First-principles data

[r²SCAN] Hf₁₁N₁₂ in P1̄, (001) facet: electron work function = 2.22 eV
[r²SCAN] NbSi₁₀W₄ in I4/mmm: net spin moment = 0.00 μB/atom
[r²SCAN+rVV10] ScSeS in P-1: modulus of rigidity = 34 GPa, Young's modulus E = 86 GPa
[r²SCAN] AlMnTa in Cmcm: modulus of rigidity = 114 GPa, Young's modulus E = 271 GPa
[r²SCAN] AlAu₂Hf in Fm3̄m: cell volume per atom = 17.7 Å^3/atom
[r²SCAN] Ta4BS5 in C2/m: bulk modulus B_0 = 93 GPa
[HSE06] MgGaO(BO3) in Pnma: ε_∞ = 3.06, minimum optical phonon frequency at q = 0 = 90 1/cm, maximum phonon frequency ω_max at Γ (with NAC) = 1516 1/cm
[G0W0 with the Bethe-Salpeter equation (from r²SCAN)] LiNbO3-type magnesium metastannate: G0W0-BSE energy of the first direct exciton = 4.68 eV, calculated exciton binding energy included in the optical gap = 0.31 eV
[r²SCAN+rVV10] europium(III) oxybromide in P4/nmm: volumetric mass density = 6.71 g/cm3, decomposition energy ΔE_d (compound minus competing phases) = -111 meV atom⁻¹, cohesive energy (E_coh) = 4.99 eV atom⁻¹, density of states at the Fermi energy = 0.25 per eV per atom [expt.: density = 6.67 g/cm³]
[r²SCAN] Cu₁₆H in Im3̄m, no spin: E_form = 0.03 eV atom⁻¹
[r²SCAN] CoCrGa₂ in Fm3̄m, (110) facet: surface energy per unit area = 1.24 J/m2
[r²SCAN+rVV10] Ge2SeS in P21/m: calculated smallest direct gap = 1.21 eV [expt.: Ge2SeS (alloy, Pnma): smallest direct gap = 1.38 eV (polarised absorption and photoreflectance)]
[RPBE] Cr23C6-type Al₃B₆Co₂₀, (111) facet: H adsorption energy (RPBE) = -0.40 eV, S adsorption energy (RPBE) = -1.902 eV, hydrogen adsorption energy minus sulfur adsorption energy calculated with the RPBE functional = 1.50 eV
[r²SCAN+rVV10] Au₂BaS₄Sn in C222₁: cell volume per atom = 25.3 Å^3/atom
[r²SCAN] As₁₂Ge₈P₄TaZn₇ in P1: modulus of rigidity = 40 GPa, Young's modulus E = 100 GPa
[r²SCAN] CaY₃ in P6₃/mmc, (101̄0) facet, slab: large: H adsorption energy (r2SCAN) = -1.10 eV
[r²SCAN] CuSbS in Pnma, (011) surface: surface energy per unit area = 0.37 J/m2
[a Pourbaix diagram (r²SCAN, with tabulated energies of ions and oxides)] epsilon-bismuth sesquioxide, pH: 7: Pourbaix decomposition energy at pH 7 and 1.23 V = 0.02 eV atom⁻¹, fraction of non-O, non-H atoms dissolved or released as gas at pH 7 and 1.23 V = 0.00 %, volume of O-bearing solid corrosion products normalized to the volume of material consumed (pH 7, 1.23 V) = 0.9
[r²SCAN] SrGa2O4 in P21/c: Debye average elastic wave velocity (v_m) = 3.12 km/s, longitudinal sound velocity along the fastest direction = 5.88 km/s, minimum sound velocity over all directions = 2.44 km/s, polycrystalline acoustic impedance = 25.3 MRayl, Cahill's glass limit of the phonon thermal conductivity at 300 K = 0.91 W/mK
[r²SCAN+rVV10] Se₅SiTb₅ in C2/m, (101) facet: electron work function = 3.46 eV
[r²SCAN] Ga₅NiSc in P4/mmm: modulus of rigidity = 49 GPa, Young's modulus E = 126 GPa
[r²SCAN] Ca₂₆LiO₂₇ in Fm3̄m: volumetric mass density = 3.32 g/cm3, decomposition energy ΔE_d (compound minus competing phases) = 25 meV atom⁻¹, cohesive energy (E_coh) = 5.58 eV atom⁻¹, density of states at the Fermi energy = 0.26 per eV per atom
[r²SCAN] AsCuGeS in I2₁2₁2₁, (121) facet: surface energy per unit area = 0.51 J/m2
[r²SCAN+rVV10] zinc-blende magnesium selenide: calculated energy band gap = 3.30 eV [expt.: band gap = 4.05 eV (zinc blende, 300 K)]